Computed values

- IrPtGeSi in Pmn21: r2SCAN meta-GGA density of electronic states g(E) within roughly 0.2 eV on either side of the Fermi level 0.131 states/eV per atom
- rhombohedral GeSb₂Se₄ in R3m: HSEsol (remark: doubtful) calculated band gap Eg 0.3 eV
- rhombohedral PdAl in R3̄m, on the lattice of AuAl: AM05 density of electronic states g(E) within roughly 0.2 eV on either side of the Fermi level 0.348 states/eV per atom, Fermi-surface average of vF 8.522 10⁵ m/s
- trigonal ordered MoSSe₀.₂₅Te₀.₇₅ in P3m1, +1% biaxial strain in the (0001) plane: rev-vdW-DF2 out-of-plane strain ε⊥ for the (0001) orientation -0.400 %
- hcp Li in P63/mmc: r2SCAN meta-GGA average volume per atom 21 A^3/atom [expt.: volume = 21.34 Å³/atom (78 K, diffraction)]
- monoclinic Cd₆SSe₂Te₃ in Cm, -0.75% biaxial strain in the (001) plane: DFT (PBE) cell parameter a 16.55 Å, lattice constant b 4.475 Å, unit cell dimension c 10.80 Å, density 5.373 g/cc, avg. NN distance rNN 2.694 Å, shortest S–neighbor distance in the first coordination shell 2.590 Å
- kesterite copper zinc tin selenide: PET-OMAD-S+D3(BJ) (machine-learned potential) average volume per atom 22 A^3/atom [expt.: Cu2ZnSnSe4 (I-42m): volume = 22.93 Å³/atom (diffraction)]
- GdGa3B3 in R3m: MACE-MPA-0 (machine-learned potential) formation enthalpy 0.1 eV atom⁻¹
- LuGa3O6 in Cm: DFT (PBEsol) harmonic mean of the directional hole effective masses 0.993 m_e
- GaAlSe3 in C2/m, +1% biaxial strain in the (001) plane: AM05 calculated band gap Eg 0.0 eV
- WC-type tantalum(III) nitride: r2SCAN meta-GGA average volume per atom 11 A^3/atom [expt.: volume = 10.78 Å³/atom (diffraction)]
- ordered W₀.₅Mo₀.₅Se₂, two-dimensional crystal: DFT (PBE) (remark: without LO-TO splitting) highest-frequency Γ mode without LO–TO splitting 332 cm⁻¹
- hexagonal WPCl in P6̄m2: PBE+D3(BJ) density of electronic states g(E) within roughly 0.2 eV on either side of the Fermi level 0.650 states/eV per atom
- hexagonal NbMoS₄ in P6̄m2: PBE+D3(BJ) average volume per atom 18 A^3/atom
- tetragonal BaPbSn₂O₆ in P4/mmm, +2.4% shear strain between [100] and [001]: DFT (PBEsol) (remark: doubtful) harmonic mean of the directional hole effective masses 1.191 m_e
- monoclinic Ga₂Al₂N₃P in Pm: DFT (PBEsol) (remark: doubtful: the gap is so narrow that the bands may be inverted) conduction-band effective mass 0.22 m_e